Simulation summary

compound	symmetry	case	theory	remark	result	experiment
KHBr₂	R3̄m	-	WC	-	formation energy -1.1 eV per atom	-
VCo₃Al₂	P4/mmm	uniaxial [001] strain of +1.2%	DFT-HSE06	doubtful: the run may have ended in a false, metastable or unconverged electronic or spin state; without LO-TO splitting	highest phonon wavenumber at q = 0 (without LO–TO splitting) 332 cm⁻¹	-
ordered Mg₀.₅Zn₀.₅O	P3m1	superlattice with a 3 + 3 repeat	DFT-PBEsol	-	directionally averaged lattice thermal conductivity κ_L at 300 K 28.46 W/m-K; lattice thermal conductivity κ_⊥ (normal to c) at 300 K 35.96 W/m-K; lattice thermal conductivity parallel to c (300 K) 13.46 W/m-K; average κ_L at 300 K (isotopically pure) 30.78 W/m-K	-
GeP	R3̄m	-	MS-B86bl	-	computed E_g 0.0 eV	GeP (C2/m): band gap = 0.9 eV